r²SCAN+rVV10 run on Ag2CsPdRbTe3 in Pbcm finished: net magnetic moment μ = 0.00 μ_B/atom
r²SCAN run on Fe4ScTi in F-43m, (211) slab finished: surface energy γ = 2.42 J/m^2
r²SCAN run on Mg11Se16VZn4 in I4/mmm, (301) slab finished: surface energy γ = 0.50 J/m^2
r²SCAN run on Cd3Hf5O13 in R-3 finished: net magnetic moment μ = 0.00 μ_B/atom
r²SCAN run on LaNaSe2 in I41/amd finished: high-frequency dielectric constant ε_∞ (r2SCAN) = 5.64
HSE run on Hf3KO24V8 in P1 finished: computed VBM–CBM gap = 2.28 eV
r²SCAN+rVV10 run on (CH4)(S8)2 in P-4 finished: shear elastic modulus = 6 GPa, Young's modulus = 14 GPa
r²SCAN+U run on As2O7W in C2, neutral oxygen monovacancy (VO), O-rich finished: E_f = 0.55 eV
r²SCAN run on CaPd2Sn in P63/mmc finished: minimum site-exchange energy of two unlike atoms = 1.33 eV
HSE run on Ga3Mo2S7 in P-6 finished: computed VBM–CBM gap = 2.05 eV
r²SCAN run on ordered MnGe0.5Si0.5 in P21 finished: ΔH_f = -0.17 eV atom⁻¹
r²SCAN run on O4PaPr in C2/m (remark: 4f moments left out) finished: net magnetic moment μ = 0.00 μ_B/atom
r²SCAN+rVV10 run on AlAsGa5Sb5 in Pmm2, (011) slab finished: surface energy γ = 0.78 J/m^2
r²SCAN+rVV10 run on InNaS2 in R-3m, neutral indium monovacancy (VIn), In-rich finished: E_f = 5.47 eV
r²SCAN run on GeMn in P63/mmc finished: maximum atomic magnetic moment μ_max = 3.32 Bohr magnetons, magnetisation μ_0M = 1.10 T, absolute spin polarisation at the Fermi level = 26 %, energy change from FM to the most stable non-FM ordering = 107 meV per magnetic atom; vs measured: GeMn (B20 cubic, P213): ordered moment 1.83 μB (for Mn, 10 K, neutron powder diffraction); GeMn (cubic B20 (FeSi type), P213): saturation moment per atom 1 μB (ceramic, high-field magnetisation)
r²SCAN run on AgN2Re in P-6m2 finished: net magnetic moment μ = 0.00 μ_B/atom
HSE run on Be4GeS6 in I-42d finished: net magnetic moment μ = 0.00 μ_B/atom
r²SCAN+rVV10, against HSE06's band edges run on CsRbSiTe3 in C2/m, substitutional boron on the silicon site (BSi) finished: donor level below the CBM = 1.29 eV, E_A − E_V = 0.88 eV, deepest defect energy level (above the VBM or below the CBM, whichever is closer) = 0.78 eV
r²SCAN run on Co3Cu4 in I4/mmm finished: density ρ = 9.13 g/cm^3, energy above the lowest-energy combination of other phases = 53 meV per atom, crystal binding energy relative to isolated atoms = 4.20 eV atom⁻¹, total density of states (TDOS) at E_F = 0.47 per eV per atom
r²SCAN+rVV10 run on AlO18Si7V in P1 finished: density ρ = 2.72 g/cm^3, energy above the lowest-energy combination of other phases = 24 meV per atom, crystal binding energy relative to isolated atoms = 6.46 eV atom⁻¹
r²SCAN+rVV10 run on Mg8Hg3MoTe12 in P1 finished: maximum atomic magnetic moment μ_max = 2.75 Bohr magnetons, magnetisation μ_0M = 0.00 T, energy change from FM to the most stable non-FM ordering = -1 meV per magnetic atom
r²SCAN run on Zr4MoC5 in R-3m finished: density ρ = 6.96 g/cm^3, energy above the lowest-energy combination of other phases = 53 meV per atom, crystal binding energy relative to isolated atoms = 7.43 eV atom⁻¹, total density of states (TDOS) at E_F = 0.24 per eV per atom
r²SCAN run on Cs2O6SrTi2 in I4/mmm finished: net magnetic moment μ = 0.00 μ_B/atom
DD-r²SCANH with spin-orbit coupling run on Ba2BiV2O7(PO4) in P21/c finished: computed VBM–CBM gap = 5.38 eV
r²SCAN run on Cu4ZnZr in F-43m finished: density ρ = 8.39 g/cm^3, energy above the lowest-energy combination of other phases = -1 meV per atom, crystal binding energy relative to isolated atoms = 3.97 eV atom⁻¹, total density of states (TDOS) at E_F = 0.18 per eV per atom
r²SCAN run on IrPtRh in Pmmn finished: density ρ = 18.85 g/cm^3, energy above the lowest-energy combination of other phases = 12 meV per atom, crystal binding energy relative to isolated atoms = 6.10 eV atom⁻¹, total density of states (TDOS) at E_F = 1.34 per eV per atom
r²SCAN+rVV10 run on CaCdP2S6 in C2 finished: net magnetic moment μ = 0.00 μ_B/atom
r²SCAN+rVV10 run on F2N4Y5 in P-3m1 finished: density ρ = 5.72 g/cm^3, energy above the lowest-energy combination of other phases = 0 meV per atom, crystal binding energy relative to isolated atoms = 6.46 eV atom⁻¹, total density of states (TDOS) at E_F = 0.13 per eV per atom
r²SCAN+rVV10 run on Al2S3 in P31c, (10-10) slab finished: surface energy γ = 0.78 J/m^2
r²SCANh run on RbCa8Ga9Ta2WSi6O42 in C2 finished: ΔH_f = -2.84 eV atom⁻¹
HSE06, as a correction to r²SCAN+U+rVV10 run on Ni2VRe2AsO14 in P-31c, (0001) surface finished: IP_HSE06 = 9.85 eV, hybrid-functional (HSE06) electron affinity at the most stable facet = 7.53 eV
HSE run on Mo2O7Zn in P21 finished: computed minimum direct band gap = 4.86 eV